DFT results

DFT (r2SCAN) gives InScN2 (P4/mmm) a calculated band-gap energy of 0.9 eV.
DFT-PBE predicts that GeBiSbS$_{4}$ (I$\bar{4}$m2, tetragonal) has an E$_{form}$ of -0.2 eV/atom.
DFT-PBE predicts that HfGe$_{2}$SiO$_{8}$ (P3, trigonal) ((0001)-plane biaxial strain: +1.2%) has a total energy per atom referenced to zero strain of 0.360 meV atom⁻¹ and an average in-plane stress (tensile positive) of 0.473 GPa.
DFT (r2SCAN) predicts that LiCoZr$_{2}$F$_{11}$ (C2/m, monoclinic) has a net magnetic moment μ of 0.2 μB/atom.
DFT-PBE gives Sn2Pb3SeTe4 (Cm) (remark: doubtful: it includes the strain energy of another functional's geometry) an E$_{form}$ of -0.4 eV/atom.
GFN1-xTB (tight binding) predicts that ordered GaP$_{0.25}$As$_{0.5}$Sb$_{0.25}$ (Amm2, orthorhombic) has a lowest optical phonon frequency at Γ (imaginary shown as negative) of 26.22 1/cm.
DFT-PBEsol predicts that lanthanum zirconate (Fd$\bar{3}$m, cubic) (-0.5% axial strain in the [111] direction) has a total energy per atom referenced to zero strain of 0.302 meV atom⁻¹ and a longitudinal stress in uniaxial tension (+) or compression (−) of -1.185 GPa.
AM05 predicts that Ba$_{4}$BiSb (I4mm, tetragonal) ((001)-plane biaxial strain: -3%) has a total energy per atom referenced to zero strain of 12.39 meV atom⁻¹ and an average in-plane stress (tensile positive) of -1.583 GPa.
r2SCAN+D4 gives ordered In$_{0.5}$Ga$_{0.5}$S (P$\bar{6}$m2, hexagonal) (same cell size and shape as InGaSe$_{2}$) a calculated min. direct gap of 0.894 eV.
revTPSS gives CaSn (Cmcm, orthorhombic) (remark: doubtful: it includes the strain energy of another functional's geometry) an E$_{form}$ of -0.7 eV/atom. When CaSn (Cmcm) is measured, the formation enthalpy is -38 kcal/mol (298 K).
rigid-ion Morse (force field) gives MgNiFe4O8 (F-43m) (remark: without LO-TO splitting) an ω$_{max}$(Γ) of 850 1/cm.
MACE-MPA-0 (machine-learned potential) gives CoFe (Pmm2, orthorhombic) ((001)-plane biaxial strain: -2%) a mean atomic volume of 11 Å³ per atom. Measurements on unstrained CoFe (Pm-3m) find a volume of 11.66 Å³/atom (diffraction).
r2SCAN+rVV10 gives InGaAlSb$_{3}$ (P3m1, trigonal) a calculated band-gap energy of 0.0 eV.
LAK predicts that PdMg$_{3}$ (Pm$\bar{3}$m, cubic) has an elastic stiffness c44 of 57.74 GPa and a Voigt-Reuss-Hill Poisson ratio ν$_{VRH}$ of 0.304.
hybrid DFT (HSE06) predicts that Pb$_{3}$Se$_{2}$Te (C2/m, monoclinic) (ordered Immm structure) (remark: doubtful: it includes the strain energy of another functional's geometry) has an E − E(C2/m ordering) of 5.665 meV atom⁻¹.
DFT-PBE gives aluminum arsenide (under 2 GPa) a lattice constant a of 5.679 Å, a crystallographic density D$_{x}$ of 3.695 g/cm³, a mean distance to the closest neighbouring atom of 2.459 Å, a shortest center-to-vertex distance in the As coordination polyhedron of 2.459 Å, a d$_{max}$ from As to its first coordination shell of 2.459 Å and a relative volume change of -2.757 %. Measurements on AlAs (F-43m) at ambient pressure find a = 5.66 Å (298 K). Measurements on AlAs (cubic, F-43m) at ambient pressure find a density of 3.76 g/cm³ (300 K).